First-principles data

## Sc2MoSi5 in I4mm
PBEsol results
theoretical band gap: 0.00 eV

## Al6N2P2SbAs in P1
PET-MAD-S 1.6 (machine-learned potential) results
remark: without LO-TO splitting
highest-frequency Γ mode without LO–TO splitting: 671 1/cm

## MgCuAs in P6_3/mmc
vdW-DF3-opt1 results
theoretical band gap: 0.00 eV

## Mn2AlPd9 in P-3m1
MACE-MPA-0 (machine-learned potential) results
K_0: 143 GPa

## CsBaF3 in R3c
TASK results
remark: doubtful
hole effective mass (harmonic mean over directions): 2.034 m₀

## Sr2MgSe3 in P-3m1, on the lattice of Sr2MgS3
PBEsol results
theoretical E_g^dir: 2.630 eV

## LaCoNiAs2 in I-4m2, -2% uniaxial strain along [001]
HSE06 results
remark: doubtful
cell volume per atom: 17.6 Å3/atom

## Ca2SnSe2S2 in Pbam
HSE06 results
ρ: 4.073 g/cm^3
average nearest-neighbour interatomic distance: 2.673 angstrom
a: 7.302 angstrom
b lattice parameter: 11.73 angstrom
length of lattice vector c: 4.007 angstrom
average nearest-neighbor distance around S (CN = 5): 2.778 angstrom

## ordered W0.5Mo0.5Ru in I4/mmm
PBEsol results
remark: without LO-TO splitting
highest-frequency Γ mode without LO–TO splitting: 219 1/cm

## ecandrewsite (ZnTiO3)
G0W0+BSE results
binding energy E_bind of the lowest momentum-direct exciton: 0.536 eV
lowest bright exciton energy: 4.885 eV
BSE refractive index at 589 nm: 2.236

## WRu2Ag in Cmcm
r2SCAN results
bulk resistivity at room temperature: 74.4 μΩ cm

## TaV2Mo5 in I4/mmm
HSE06 results
ΔE_f: -0.13 eV atom⁻¹

## BaSrMnTeO6 in F-43m
r2SCAN results
remark: not the ground state; doubtful: the cell and its end members may not have kept one structure
mixing enthalpy with respect to Fm-3m Ba2MnTeO6 and Fm-3m Sr2MnTeO6: 6.163 meV per atom

## Pd5Sn in C2/m, +1.5% biaxial strain in the (010) plane
r2SCAN+SOC results
DOS within ~0.2 eV of E_F: 0.636 states/eV per atom

## Sc4PtAg3 in P4/mmm
PET-OMat-S (machine-learned potential) results
cell volume per atom: 19.7 Å3/atom

## Au3Pd2 in I4/mmm
PET-OMAD-S (machine-learned potential) results
ΔE_f: -0.08 eV atom⁻¹

## SrNbO3 in Imma
PBEsol results
ΔE_f: -2.93 eV atom⁻¹

## CdSn4Se5 in I4/m
vdW-DF results
ΔE_f: -0.51 eV atom⁻¹

## CdGeN2 in R-3m
r2SCAN results
ΔE_f: 0.69 eV atom⁻¹

## Cd2SnO4 in C2/m
SCAN+rVV10 results
hole effective mass (harmonic mean over directions): 1.519 m₀

## CaCu3B2 in P6/mmm
LDA results
DOS within ~0.2 eV of E_F: 0.508 states/eV per atom

## ordered In0.75Ga0.25Sb0.25P0.25As0.5 in Cm
PET-MAD-S 1.6 (machine-learned potential) results
lowest zone-centre optic mode frequency (negative when imaginary): 42.47 1/cm

## AgAlSe2 in P3m1, -0.5% biaxial strain in the (0001) plane
r2SCAN results
cell volume per atom: 21.2 Å3/atom
expt.: unstrained AgAlSe2 (I-42d): volume 23.83 Å³/atom (diffraction)

## AuCu2Zn in P4/mmm
optB88-vdW results
ΔE_f: -0.11 eV atom⁻¹